## rock salt lead selenide (space group Fm3̄m)
revTPSS results
volume: 29.0 Å³ per atom
measured: volume 28.71 Å³/atom (diffraction)

## Co3S4 (space group Fd-3m)
PBEsol results
volume: 13.7 Å³ per atom
measured: volume 14.91 Å³/atom (diffraction)

## Pb₃SiS (space group P3m1), under 2 GPa pressure
PBE+SOC results
volume: 28.0 Å³ per atom

## PbZnTe₂ (space group I4/mcm)
r2SCAN+SOC results
volume: 28.7 Å³ per atom

## Cd2SeTe (space group Cm)
MACE-MPA-0+D3(BJ) (machine-learned potential) results
volume: 31.9 Å³ per atom

## TaRuSi (space group Ima2), -1% biaxial strain in the (001) plane
r²SCAN results
volume: 14.4 Å³ per atom

## NbMoSe₂Te₂ (space group P6̄m2), ε_biax = -1% in the (0001) plane
rev-vdW-DF2 results
volume: 23.1 Å³ per atom

## CuAl (space group Pm3̄m)
r²SCAN results
volume: 12.9 Å³ per atom
measured: CuAl (C2/m): volume 14.03 Å³/atom (diffraction)

## TiVSi₄ (space group Amm2), ε_biax = +2.4% in the (010) plane
SevenNet-l3i5 (machine-learned potential) results
volume: 14.0 Å³ per atom

## orthorhombic tantalum(V) nitride, ε_biax = -2% in the (001) plane
PBEsol results
volume: 12.4 Å³ per atom
measured: unstrained Ta3N5 (Cmcm): volume 12.82 Å³/atom (diffraction)

## PdNiSi2 (space group P21), -2.25% uniaxial strain along [001]
LDA results
volume: 12.3 Å³ per atom

## WMo7Ir5Pt3 (space group Pm)
MACE-MPA-0 (machine-learned potential) results
volume: 15.0 Å³ per atom

## PbZn4S5 (space group I4/mmm)
PET-OMat-S (machine-learned potential) results
volume: 19.2 Å³ per atom

## CsSnClIBr (space group P4/mmm), under uniaxial strain of +1.2% in the [100] direction
r²SCAN results
volume: 41.5 Å³ per atom

## Sc2GeHfO6 (space group R-3), at 3 GPa
PET-OMat-S (machine-learned potential) results
volume: 13.2 Å³ per atom

## Pb2GeS3 (space group P-3m1), +2.4% biaxial strain in the (0001) plane
PBE results
volume: 25.2 Å³ per atom

## mercury gallium telluride (HgGa₂Te₄) (space group I4̄)
PET-OMat-S (machine-learned potential) results
volume: 33.8 Å³ per atom

## ordered PbS₀.₄Se₀.₆ (space group R3̄m), under uniaxial strain of +1.5% in the [112̄0] direction
PET-OMat-S (machine-learned potential) results
volume: 28.9 Å³ per atom

## manganese diboride (MnB₂) (space group P6/mmm)
PBEsol results
volume: 7.4 Å³ per atom
measured: volume 7.92 Å³/atom (diffraction)

## manganese mononitride (MnN) (space group P6₃/mmc)
SevenNet-0 (machine-learned potential) results
remark: not the ground state
volume: 8.7 Å³ per atom

## ordered In₀.₅Al₁.₅O₃ (space group Cm), ε_biax = -0.5% in the (001) plane
SevenNet-0 (machine-learned potential) results
volume: 10.8 Å³ per atom

## rock salt sodium fluoride (space group Fm3̄m)
PBE results
volume: 13.1 Å³ per atom
measured: volume 12.49 Å³/atom (341 K, diffraction)

## ordered Sn₀.₂₅Ge₀.₇₅ (space group P3m1), ε_biax = +0.8% in the (0001) plane
PBEsol results
volume: 26.0 Å³ per atom

## rutile nickel(II) fluoride (space group P4₂/mnm)
r²SCAN results
volume: 11.0 Å³ per atom
measured: volume 11.12 Å³/atom (diffraction)